DFT results

Q: What does r2SCAN give for Li4Ca2MgSi2N6 (C2/m, no. 12)?
A: The magnetic moment is 0.00 μB per atom.

Task: estimate the r2SCAN result for Ti4Ga5Al (P4/m, no. 83).
Answer: shear modulus 82 GPa and Young's modulus 200 GPa

Task: estimate the TASK result for BaCeN2 (P63/mmc, no. 194).
Answer: calculated excess of the least direct gap over the band gap in TASK 0.28 eV

Task: estimate the r2SCAN+U with independent particles and r2SCAN+U's gap result for Cu3Co3Te2O12 (I213, no. 199).
Answer: electronic permittivity by independent particles 4.85, absorption coefficient at 589 nm 5.24 per μm and limiting solar efficiency of a film 30 nm thick 7.1 %

Task: estimate the HSE06 result for Sr2SbCl (I41/amd, no. 141).
Answer: calculated least direct gap 1.51 eV

As measured, Rb2SnCl6 (Fm-3m) has an optical gap of 4.42 eV (powder, diffuse reflectance).
Q: What does HSE06 give for vacancy-ordered double perovskite Rb2SnCl6 (Fm-3m)?
A: The calculated band gap is 3.89 eV.

Q: What does a fit to the RPA's screening (on r2SCAN's bands) give for HgZn2Te3 (Cc, no. 9)?
A: The inverse range of the screening is 1.15 Å⁻¹.

Task: estimate the r2SCAN result for the (21-1) surface plane of AlTa2O6 (P21/c, no. 14).
Answer: surface energy 0.94 J/m²

Task: estimate the strained cells' stresses (r2SCAN) result for BiInO3 (Pna21, no. 33).
Answer: longitudinal modulus, as AMSET was given it 170 GPa

Task: estimate the HSE06, on the structure from r2SCAN result for Li2W2O7 (P-1, no. 2).
Answer: electronic permittivity in HSE06 3.34

Task: estimate the PBEsol result for the (110) surface of half-Heusler MgCuBi (F-43m).
Answer: work function 4.02 eV

Q: What does r2SCAN give for LiNbO3-type MgSnO3?
A: The electronic permittivity is 3.74, the lowest optical vibration at Γ is 195 cm⁻¹, the highest vibration at Γ, with the longitudinal shift is 728 cm⁻¹ and the mean frequency of the polar vibrations is 337 cm⁻¹.

Q: What does r2SCAN+rVV10 give for Tl3PO4 (P63, no. 173)?
A: The calculated band gap is 2.79 eV.

Task: estimate the r2SCAN+rVV10 result for Ga2Si4O11 (P1, no. 1).
Answer: density 3.19 g/cm³, energy above competing phases 73 meV/atom and cohesive energy 6.05 eV/atom

Task: estimate the HSE06 result for MgZnS2 (Pna21).
Answer: calculated band gap 4.03 eV

In the lab, HfSi2 (Cmcm) shows a volume of 16.23 Å³/atom (diffraction).
Q: What does r2SCAN+rVV10 give for ZrSi2-type HfSi2?
A: The volume is 16.1 Å³ per atom.